scheelite-type strontium molybdate (I41/a, tetragonal), Mo-site Ta (Ta_Mo), 1 in 4 | HSE06 (remark: doubtful: the cell may not be fully relaxed) | calculated widest DOS gap near the Fermi level EF 4.209 eV | calculated energy gap between occupied and unoccupied states 0.385 eV | max. atomic spin moment ms 0.343 Bohr magnetons
SrNbO3 (I4/mcm, tetragonal) | PBEsol+DMFT | largest local d moment surviving at long times in the paramagnet 0.154 Bohr magnetons | maximum instantaneous local moment of a d shell 1.494 Bohr magnetons | mass enhancement m*/m 1.224
La2YScO6(010) surface (P21/c, monoclinic), 5.9 Å film | PBEsol | ionization energy 5.31 eV
ZrAuIn (P-62m, hexagonal) | r2SCAN | average volume per atom 20.7 Å³/atom
ZrTiTa2Si8 (Amm2, orthorhombic), neutral vacant Ta site (Va_Ta), 36-atom cell | PBEsol (remark: doubtful: it relaxed to a cell whose proportions differ from the given one's by over 8%) | N(E) within ~0.4 eV of EF 0.326 states/eV per atom
MgGa2 (I4/mmm), In substituting for Mg, 1 in 9 | r2SCAN+D4 | N(E) within ~0.4 eV of EF 0.368 states/eV per atom
HfNbMn2(110) surface (Fm-3m, cubic), 4.3 Å film | PBEsol+SOC | surface energy 2.37 J m-2
Zr5Cu2Al(100) surface (I4/mmm, tetragonal), 10.7 Å film | BEEF-vdW (remark: doubtful: it includes the strain energy of another functional's geometry) | surface energy 1.71 J m-2
YRhAl4Ge2(11-20) surface (R-3m, rhombohedral), 10.2 Å film | r2SCAN+D3(BJ)+SOC | E_vac − EF 4.18 eV
Nb2Cu3Al (P63/mmc, hexagonal), Nb-site Hf (Hf_Nb), 1 in 12 | BLYP | N(E) within ~0.4 eV of EF 1.121 states/eV per atom | spin polarisation in the vicinity of the Fermi level -5.04 % | cell spin magnetic moment 3.028 Bohr magnetons | max. atomic spin moment ms 0.376 Bohr magnetons
HfI3 (hafnium triiodide) (P-31m, trigonal) | r2SCAN+D3(BJ) | lattice parameter along the a axis 7.333 Å | lattice constant c 6.430 Å
KAlSeS (C2, monoclinic) | PBEsol+D3(BJ) | average electron effective mass 0.28 m_e
UCoO4 (Imma, orthorhombic) | PBEsol | max. atomic spin moment ms 2.439 Bohr magnetons
BaTiP2O8 (P-3) | LDA | average volume per atom 12.9 Å³/atom
wurtzite gallium(III) phosphide (P63mc, hexagonal), Ga-site As (As_Ga), 1 in 24 | r2SCAN | calculated widest DOS gap near the Fermi level EF 0.873 eV | calculated energy gap between occupied and unoccupied states 0.873 eV; vs lab value: GaP (P63mc): band gap 2.19 eV (nanostructure, film, 10 K, photoluminescence excitation)
LiNbO3-type magnesium metatitanate (R3c, rhombohedral), Mg-site Zn (Zn_Mg), 1 in 8 | HSE06 | substitution energy 2.85 eV